DFT results

crystal, space group, system, expt., method, theoretical E_gap [eV]
TiTaCu4, Immm, -, -, HSE06 hybrid DFT, 0.00
RbZn2BO3Cl2, R32, at 1.5 GPa, RbZn2BO3Cl2 (R32) at ambient pressure: optical gap 6.25 eV (UV absorption edge), GGA-PBEsol, 3.93